Calculated properties

* monoclinic In3ScN4 (Pm): r2SCAN density 6.025 g/cm³, mean distance to the nearest neighbour 2.134 Å, lattice constant a 5.647 Å, lattice constant b 3.548 Å, lattice constant c 6.128 Å, β of the conventional cell 90.03 °
* orthorhombic FeCoAu (Pmm2): EAM (force field) shear modulus (Hill average) 43.69 GPa, Young's modulus (Hill average) 120.0 GPa
* w-BN (P63mc): PBEsol lowest optical phonon at the zone centre (negative if imaginary) 469.6 cm⁻¹
* Fe2SSe (P-6m2), at 6 GPa: PBEsol change in volume -3.014 %
* ScVZn2 (P4/mmm): SevenNet-l3i5 (machine-learned potential) (remark: without LO-TO splitting) top optical phonon 252 cm⁻¹
* monoclinic GeSi3 (C2/m), -1.5% uniaxial strain along [100]: r2SCAN+rVV10 (remark: doubtful: the k-points may have missed a band edge, or a crossing of bands) theoretical band gap 0.6 eV
* tetragonal SrAl2HfO6 (P4/mmm): PBEsol theoretical band gap 2.1 eV
* monoclinic LiBiHf2O6 (C2/m), +1.6% biaxial strain in the (001) plane: MACE-MPA-0+D3(BJ) (machine-learned potential) energy relative to the unstrained cell 2.455 meV/atom, mean in-plane stress, positive in tension 1.382 GPa
* rokühnite (H4FeO2Cl2): HSE03 net moment 0.4 μB per atom [experimental value: saturation moment per atom 0.4722 μB (in a saturating field, 4 K, static-field magnetization)]
* Ni2CuSn (Amm2): PBE lowest optical phonon at the zone centre (negative if imaginary) 84.00 cm⁻¹
* monoclinic In4Ga4P5As3 (Cm), Cm order with 50% unlike pairs: HSE06@PBE theoretical smallest direct gap 0.953 eV
* cubic CsKTeCl6 (F-43m): PBE theoretical band gap 2.7 eV
* Si5Ge7N16 (P1): PET-OMAD-S (machine-learned potential) energy of formation -0.6 eV per atom
* orthorhombic Hf3ZrO8 (Amm2), -0.75% biaxial strain in the (001) plane: PBE energy relative to the unstrained cell 2.448 meV/atom, mean in-plane stress, positive in tension -4.297 GPa
* Sb2SeTe2, 2D slab, -0.5% biaxial strain in its plane: HSE06@PBE (remark: doubtful) theoretical smallest direct gap 1.324 eV
* monoclinic Hg5SeTe4 (Cm), -0.5% biaxial strain in the (001) plane: PBEsol lattice constant a 15.04 Å, lattice constant b 4.543 Å, lattice constant c 11.16 Å, density 7.944 g/cm³, mean distance to the nearest neighbour 2.755 Å, shortest distance from Hg to its first shell of neighbours 2.664 Å
* NaMgAs (P4/nmm), +0.75% uniaxial strain along [001]: GLLB-SC theoretical smallest direct gap 2.572 eV
* Lu3ZrN4 (Pm-3m): PBEsol (remark: doubtful) density of states within about 0.2 eV of the Fermi level 0.128 states/eV per atom
* tetragonal Ba2TiPbO6 (P4/mmm): PBEsol energy of formation -2.4 eV per atom
* cubic aluminum nitride (F-43m): GW (G0W0@PBE) theoretical smallest direct gap 5.569 eV [experimental value: AlN (F-43m): smallest direct gap 5.93 eV (film, spectroscopic ellipsometry)]
* orthorhombic PtNi3Ge4 (Pmc2_1): SevenNet-0 (machine-learned potential) volume 14 Å³ per atom
* orthorhombic CsBaI3 (Pnma), -2.25% uniaxial strain along [001]: r2SCAN volume 50 Å³ per atom
* Si2GeN4 (P21/m), +2% uniaxial strain along [100]: PBEsol hole mass (harmonic mean over directions) 1.150 m_e
* cubic Ba2SnTiO6 (Fm-3m): PET-OMat-S+D3(BJ) (machine-learned potential) (remark: without LO-TO splitting) top optical phonon 732 cm⁻¹